NaVSi2O6 in C2/c / rVV10 / volume: 11 Å³ per atom; vs experiment: volume 10.67 Å³/atom (diffraction)
gahnite (zinc aluminate) / RPBE (remark: without LO-TO splitting) / highest zone-center phonon: 721 cm⁻¹; vs experiment: highest zone-centre phonon 758 cm⁻¹ (single crystal, Raman)
Al₂Li₃ in R3̄m, rhombohedral / DFT (PBEsol) / volume: 16 Å³ per atom
Ca₁₂Al₁₄O₃₃ (dodecacalcium hepta-aluminate) in I4̄, tetragonal / revPBE / lattice constant a: 12.204 Å / lattice constant c: 12.098 Å
corundum-type Mg₄O₉Ta₂ / r2SCAN+D3 / calculated least direct gap: 4.86 eV
TiOCl (titanium(III) oxide chloride) in Pmmn, orthorhombic / B3LYP (remark: it relaxed far from the starting structure) / lattice constant a: 3.460 Å / lattice constant b: 3.787 Å / lattice constant c: 12.095 Å; vs experiment: a = 3.786, c = 8.045 Å (orthorhombic undistorted, diffraction, on the paper's own axes)
galena (lead sulphide) in Fm3̄m, cubic / r2SCAN+D3 (remark: without LO-TO splitting) / highest zone-center phonon: 58 cm⁻¹; vs experiment: highest zone-centre phonon 65.04 cm⁻¹ (300 K, zone-centre TO phonon)
rock salt rubidium bromide / revPBE+D3 / elastic constant C33: 31.1 GPa / elastic constant C44: 3.1 GPa / elastic constant C66: 3.1 GPa; vs experiment: C44 4.085 GPa (4.2 K)
EuGa2Se4 in Fddd / DFT (PBE) / formation energy: -1.0 eV per atom
P-phase sodium niobium oxide / r2SCAN meta-GGA / volume: 12 Å³ per atom; vs experiment: volume 11.92 Å³/atom (diffraction)
Al₅Co₂ in P6₃/mmc, hexagonal / vdW-DF-cx / magnetic moment: 0.0 μB per atom
zircon-type lutetium vanadate in I4₁/amd, tetragonal / B3LYP (remark: without LO-TO splitting) / highest zone-center phonon: 922 cm⁻¹; vs experiment: highest zone-centre phonon 900 cm⁻¹ (single crystal, polarized micro-Raman spectroscopy)